Experiment gives BiCuOS0.5Se0.5 (alloy, P4/nmm) a band gap of 0.89 eV (infrared diffuse reflectance). At the PBEsol+D3(BJ) level, Cu₂Bi₂O₂SSe (space group P4mm, no. 99) shows a calculated band gap of 0.4 eV.
According to HSE06, Lu substituting for Y in YPt2Cu (space group I4/mmm) (1 in 8) has a substitution energy of -0.2 eV.
According to r²SCAN, Cd substituting for Ca in Ca2RhAgN (space group P4/mmm) (1 in 12) has a substitution energy of 2.0 eV.
At the PBEsol level, a neutral Ni-on-Zn antisite defect (next to 5 Cu and 3 Ni) in NiCu₂Zn₃ (space group P3̄m1, no. 164) (supercell size: 36 atoms) shows an electronic DOS in a window of about ±0.4 eV centered on the Fermi energy of 0.385 states/eV per atom.
At the PBEsol level, a neutral O monovacancy (5-fold site) in Ca₆VO₈ (space group I4/mmm, no. 139) (supercell size: 30 atoms) shows a maximum atomic displacement in the host lattice of 0.132 angstrom.
At the vdW-DF-cx level, the YHf₅N₆ (010) surface (space group C2/m, no. 12) (d_slab = 14.5 Å) shows a work function φ of 3.1 eV.
At the MN15 level, Ba₂LaTaO₆ (space group C2/m, no. 12) shows a calculated max. energy gap near EF of 6.745 eV and a calculated energy separation between the highest filled and lowest empty states of 6.745 eV.
At the HSE06 level, Zr₂Ir₃In₂ (space group Cm, no. 8) shows an electronic DOS in a window of about ±0.4 eV centered on the Fermi energy of 0.473 states/eV per atom.
According to GFN1-xTB (tight binding), ordered Ga₀.₆Al₀.₄P₀.₄As₀.₆ (space group C2, no. 5) has an arithmetic mean of the Voigt and Reuss shear moduli of 32.45 GPa, a Hill-averaged Young's modulus of 83.24 GPa, a Poisson's ratio νH in the Hill approximation of 0.282 and an empirical Vickers hardness estimate of 4.900 GPa.
At the PBEsol level, a (112̄0) surface slab of HfTe (approx. thickness 7 Å, Se instead of the outermost Te) shows an ionization energy of 3.6 eV.
According to r²SCAN, ordered Cd₀.₅Zn₀.₅S (space group Cm, no. 8) has an E_f of -0.9 eV atom⁻¹.
According to PBEsol, ordered Na₀.₅Li₀.₅S (space group I4̄m2, no. 119) has a V/N of 25 Å^3/atom.
At the r2SCAN+SOC level, a neutral Pd vacancy in Sc4PdGa3 (space group Pmm2) (32-atom cell) shows an electronic DOS in a window of about ±0.4 eV centered on the Fermi energy of 0.757 states/eV per atom.
According to MS1, a (010) surface slab of Zr₂O (approx. thickness 8 Å, Ti instead of the outermost Zr) has a work function φ of 3.4 eV.
At the HSE06 level, As substituting for Se (site 2 of 5) in Cd7ZnSe5Te3 (space group Pm) (1 in 10) (remark: doubtful) shows a calculated max. energy gap near EF of 0.927 eV, a net spin magnetization integrated over the cell of 0.000 μB and a largest local magnetic moment (spin contribution) of 0.000 μB.
According to MACE-MPA-0+D3(BJ) (machine-learned potential), In incorporated on the Al sublattice in Mg₂Al₂Se₅ (space group P3̄m1, no. 164) (1 of 8 replaced) has a substitution energy of 0.8 eV.
At the r²SCAN level, La incorporated on the Ba sublattice in BaCa₂Mg (space group C2/m, no. 12) (1 of 8 replaced) shows a lattice constant a of 8.193 angstrom, a b-axis length of 8.193 angstrom, a c-axis length of 10.76 angstrom, a ⟨d⟩ from the doped site to its 4 NNs of 3.382 angstrom and a change in cell volume per atom of -1.840 %.
According to r²SCAN, Ta incorporated on the Nb sublattice (site 3 of 3) in Nb₇Au (space group P4/mmm, no. 123) (1 of 28 replaced) has a substitution energy of 0.0 eV.
According to r²SCAN, MgCdHg2Se4 (space group I-42m) has a lattice constant a of 6.130 angstrom and a c-axis length of 12.14 angstrom.
According to r²SCAN, a neutral Al monovacancy (10-fold site) in EuFe₄Al₈ (space group I4/mmm, no. 139) (supercell size: 26 atoms) has an electronic DOS in a window of about ±0.4 eV centered on the Fermi energy of 0.841 states/eV per atom, a spin polarisation near the Fermi level of 21.99 %, a net spin magnetization integrated over the cell of 30.67 μB and a largest local magnetic moment (spin contribution) of 6.667 μB.
According to HSE06, La6CSb2 (space group Fm-3m) has an electronic DOS in a window of about ±0.2 eV centered on the Fermi energy of 0.950 states/eV per atom.
At the MACE-MPA-0+D3(BJ) (machine-learned potential) level, a neutral S vacancy (next to 6 Sr) in Sr3Bi2S4Te2 (space group R-3m) (33-atom cell, from the pure elements) shows an energy of formation of 4.8 eV.
At the r2SCAN+rVV10 level, Fe incorporated on the Sc sublattice in YScO₃ (yttrium orthoscandate) (space group Pnma, no. 62) (dopant: Fe, 25%) shows a net spin magnetization integrated over the cell of 5 μB and a largest local magnetic moment (spin contribution) of 4.112 μB.
At the PBEsol level, Ta incorporated on the Nb sublattice in HfNbCS (space group P6̄m2, no. 187) (1 of 8 replaced) shows an electronic DOS in a window of about ±0.4 eV centered on the Fermi energy of 0.338 states/eV per atom.